| Compound | Space group | Functional | Result | observed |
|---|---|---|---|---|
| K₃Cu₂Br₆ | I4/mmm | DFT (r2SCAN) | mean atomic volume 29.9 A^3/atom | - |
| LiGdCu₂Sb₂ | P3̄m1 | DFT (r2SCAN) | density ρ 7.49 g/cm³; energy above the convex hull of competing phases 14 meV atom⁻¹; E_coh 3.70 eV atom⁻¹; total density of states (TDOS) at E_F 0.07 per eV per atom | - |
| Nb₆Zn₇(112̄0) slab | R3̄m | DFT (r2SCAN) | workfunction 4.54 eV | - |
| ZnP₄O₁₁ | P1̄ | DFT (r2SCAN) | mean atomic volume 12.4 A^3/atom | ZnP4O11 (P21/c): volume = 12.82 Å³/atom (diffraction) |
| ScZr₅N₄ | C2/m | RPBE | oxygen adsorption energy calculated with the RPBE functional -3.11 eV | - |
| Pd₂PtBi(1 0 0) slab | Pmma | DFT (r2SCAN) | specific surface energy 0.98 J/m^2 | - |
| Ag₂BeSnTe₄(1 1 0) slab | I4̄2m | r2SCAN+rVV10 | specific surface energy 0.43 J/m^2 | - |
| HgS | P6₃mc | r2SCAN+rVV10 | ΔE_f -0.20 eV atom⁻¹ | HgS (α (cinnabar), P3121): formation enthalpy = -58.2 kJ/mol, or -0.302 eV/atom (298 K) |